Compound & System & Theory & Remark & Volume [Å³/atom] & experimental value \\
\hline
periclase (MgO) & (110) biaxial strain, ε = +1% & PBE+D3 & doubtful & 9.5 & unstrained MgO (Fm-3m): volume = 9.35 Å³/atom (300 K, diffraction) \\